Compound & Symmetry & Case & Theory & Remark & Result & observed \\
\hline
potassium trihydrogen selenite (KH$_{3}$Se$_{2}$O$_{6}$) & Pbcn, No. 60 & geometry from r2SCAN plus rVV10 nonlocal correlation & G0W0@PBE & - & computed least direct gap 7.32 eV & optical gap 4.88 eV (single crystal, 293 K, optical absorption edge) \\
dicalcium magnesium disilicate (Ca$_{2}$MgSi$_{2}$O$_{7}$) & P$\bar{4}$2$_{1}$m, No. 113 & - & HSEsol & - & lattice constant a 7.775 Å; lattice constant c 4.952 Å & a = 7.843, c = 5.01 Å (akermanite (melilite type)) \\
Na3MoO4Cl & P4/nmm & on the r2SCAN structure & HISS & - & computed least direct gap 6.66 eV & - \\
rutile SnO2 & P42/mnm & - & revPBE & - & lattice constant a 4.862 Å; lattice constant c 3.247 Å & a = 4.72, c = 3.16 Å (rutile type) \\
CuMnO2 & C2/m & - & rev-vdW-DF2 & - & elastic constant C33 370 GPa; elastic constant C44 28.9 GPa; elastic constant C66 39.4 GPa & - \\
L12 Pd3Sn & Pm-3m & - & MACE-MPA-0 (a learned potential that was trained on PBE), at its own relaxed structure and not DFT's & - & volume 16.7 Å³/atom & volume 15.71 Å³/atom (diffraction) \\
BSb & F-43m & - & BEEF-vdW & - & formation energy 0.38 eV/atom & - \\
Nb$_{3}$Se$_{5}$Cl$_{7}$ & P2$_{1}$/m, No. 11 & - & B3LYP & it relaxed far from the starting structure & formation energy -1.17 eV/atom & - \\
sphalerite (zinc sulfide) & - & - & HSEsol & - & static dielectric constant 8.1 & static permittivity 8.1 (zincblende) \\
L12 FeNi3 & Pm-3m & - & HSEsol & - & bulk modulus 201 GPa & - \\
beta-germanium disulfide & - & - & DFT (PBEsol) & - & formation energy -0.33 eV/atom & formation enthalpy -125 kJ/mol (at 298 K, by fluorine bomb calorimetry) \\
YAG garnet & - & - & rev-vdW-DF2 & - & formation energy -3.48 eV/atom & formation enthalpy -7177 kJ/mol (298 K, calorimetry) \\
rock-salt magnesium sulfide & Fm$\bar{3}$m, No. 225 & - & PBE0 & - & TO phonon at Γ 233 cm⁻¹ & zone-centre TO phonon 251 cm⁻¹ (NaCl type) \\
ytterbium orthovanadate (YbVO$_{4}$) & I4$_{1}$/amd, No. 141 & - & B3LYP & - & lattice constant a 7.104 Å; lattice constant c 6.281 Å & a = 7.043, c = 6.247 Å (powder) \\
mercury telluride (HgTe) & F$\bar{4}$3m, No. 216 & - & revPBE+D3 & - & lattice constant a 6.515 Å & a = 6.453 Å \\
rock-salt barium selenide & Fm$\bar{3}$m, No. 225 & - & hybrid DFT (HSE06) & - & computed band gap 2.83 eV & band gap 3.42 eV (NaCl type, single crystal, 2 K, indirect, X conduction band to Gamma valence band) \\
beryllium silicate (Be$_{2}$SiO$_{4}$) & R$\bar{3}$, No. 148 & - & optB86b-vdW & - & bulk modulus 180 GPa & bulk modulus 201 GPa (phenakite, high-pressure diffraction) \\
L12 Pt$_{3}$Lu & Pm$\bar{3}$m, No. 221 & - & revPBE+D3 & - & formation energy -1.04 eV/atom & - \\
CsCl-type zirconium cobalt & - & - & vdW-DF3-opt2 & - & formation energy -0.32 eV/atom & formation enthalpy -71.6 kJ/mol (298 K, direct synthesis calorimetry) \\
MnNa$_{2}$Ge$_{2}$Se$_{6}$ & I4/mcm, No. 140 & - & vdW-DF-cx & - & formation energy -0.55 eV/atom & - \\
GaSm$_{4}$SbS$_{9}$ & Aea2, No. 41 & r2SCAN-optimized structure & PBE0 & 4f levels left out & computed least direct gap 3.81 eV & band gap 2.23 eV (orthorhombic) \\
PbFeO$_{4}$B & Pnma, No. 62 & - & optB88-vdW & - & bulk modulus 75 GPa & - \\
EuK$_{2}$GeSe$_{5}$ & P2$_{1}$/c, No. 14 & - & rVV10 & - & formation energy -1.04 eV/atom & - \\
Heusler GaVNi$_{2}$ & - & - & optB86b-vdW & - & spin moment of Ni 0.00 μB; spin moment of V 0.00 μB & - \\
B2 AgSc & Pm$\bar{3}$m, No. 221 & - & DFT (r2SCAN) & - & cohesive energy 3.71 eV per atom & - \\
NaAl11O17 & P63/mmc & - & PBE0 & - & bulk modulus 166 GPa & bulk modulus 150 GPa (β-Al2O3) \\
α-aluminum oxyhydroxide & - & r2SCAN-optimized structure & AFQMC, under hydrostatic pressure & in a supercell of 32 atoms, carried to the infinite crystal by the RPA & bulk modulus 146 GPa & bulk modulus 145.3 GPa (ultrasonics by Haussühl) \\
wulfenite (lead molybdate) & I4$_{1}$/a, No. 88 & - & revTPSS & - & volume 15.0 Å³/atom & volume 14.90 Å³/atom (diffraction) \\
beta-gallium(II) sulfide & - & geometry from r2SCAN plus rVV10 nonlocal correlation & DD-RSH-CAM with spin-orbit coupling & - & computed band gap 2.69 eV & band gap 2.5 eV \\
thallium bismuth sulfide (TlBiS$_{2}$) & R$\bar{3}$m, No. 166 & - & HSE06+D3 & - & computed least direct gap 0.74 eV & band gap 0.4 eV \\
rock-salt europium telluride & Fm$\bar{3}$m, No. 225 & - & PBE+D3 & - & volume 33.1 Å³/atom & volume 35.68 Å³/atom (diffraction) \\
szomolnokite (FeSO4·H2O) & C2/c & - & rVV10 & - & volume 10.2 Å³/atom & volume 10.10 Å³/atom (113 K, diffraction) \\